tetragonal TlHgF in P4mm / HSE06 / calculated bandgap 0.6 eV
cubic Cs2AgGaF6 in Fm-3m / HSE06 / calculated bandgap 4.9 eV
hexagonal argentous oxide / r2SCAN+rVV10 / calculated bandgap 0.0 eV; vs observed: Ag2O (Pn-3m): band gap 1.4 eV
monoclinic VReO6 in C2 / HSE06 / calculated bandgap 3.0 eV
orthorhombic Zr2SnB2 in Cmmm / r2SCAN / calculated bandgap 0.0 eV
NaAlO2 in I-42d / HSE06 / calculated bandgap 5.9 eV
trigonal bismuth trioxide (Bi2O3) in P-3m1 / HSE06 / calculated bandgap 2.0 eV; vs observed: Bi2O3 (α, monoclinic, P21/c): band gap 2.85 eV
rhombohedral Li4ZnSb2 in R3m / HSE06 / calculated bandgap 0.9 eV
δ-yttrium sesquisulfide / DD-r2SCANH with spin-orbit coupling / calculated bandgap 2.8 eV; vs observed: band gap 2.58 eV (monoclinic)
cubic Rb3TlF6 in Fm-3m / HSE06 / calculated bandgap 5.6 eV
cubic Cs3TlF4 in Pm-3m / HSE06 / calculated bandgap 5.4 eV
orthorhombic BaSrPb in Pnma / HSE06 / calculated bandgap 0.4 eV
tetragonal Ba3LaSbSe3 in P4/mmm / r2SCAN+rVV10 / calculated bandgap 0.4 eV
hexagonal potassium lanthanum sulfide (KLaS2) in P6_3/mmc / HSE06 / calculated bandgap 3.4 eV; vs observed: KLaS2 (R-3m): band gap 3.82 eV (doped, band edge in photoluminescence excitation)
hexagonal WAl5 in P6_322 / r2SCAN / calculated bandgap 0.0 eV
tetragonal Zr4Ru3Os in I4/mmm / r2SCAN / calculated bandgap 0.0 eV
orthorhombic RbAgSe in Cmcm / r2SCAN+rVV10 / calculated bandgap 2.0 eV
tetragonal HgPdCl6 in P4_2/m, no spin / r2SCAN+rVV10 / calculated bandgap 1.6 eV
monoclinic RbCu3Te2 in C2/m / HSE06 / calculated bandgap 1.1 eV
LiGa2 in P4/mmm / r2SCAN / calculated bandgap 0.0 eV
tetragonal cadmium aluminate (CdAl2O4) in I-4 / HSE06 / calculated bandgap 4.4 eV
tetragonal lead monoxide (PbO) in P4/nmm / DD-r2SCANH with spin-orbit coupling / calculated bandgap 2.7 eV; vs observed: band gap 1.9 eV (tetragonal, indirect)
orthorhombic LiSr2AlSi2 in Pmc2_1 / HSE06 / calculated bandgap 0.0 eV
rhombohedral Ba2AsBr in R-3m / G0W0 with spin-orbit coupling / calculated bandgap 2.2 eV
orthorhombic caesium dichlorobromide (CsBrCl2) in Pnma / DD-r2SCANH with spin-orbit coupling / calculated bandgap 5.3 eV
orthorhombic CaPtAl in Cmcm / r2SCAN / calculated bandgap 0.0 eV
rhombohedral KNa2Cu3P2 in R-3m / r2SCAN+rVV10 / calculated bandgap 0.6 eV
tetragonal ScTiGe in I4/mmm / r2SCAN / calculated bandgap 0.0 eV
Li3NbS4 in P-43m / r2SCAN / calculated bandgap 2.7 eV
BaSmMn2O6 in Imm2 / r2SCAN (remark: 4f levels left out) / calculated bandgap 0.0 eV
tetragonal Li2BeZnSb2 in P-4m2 / r2SCAN+rVV10 / calculated bandgap 0.8 eV
orthorhombic LiBiO2 in Ibam / an optimally tuned hybrid with spin-orbit coupling / calculated bandgap 3.7 eV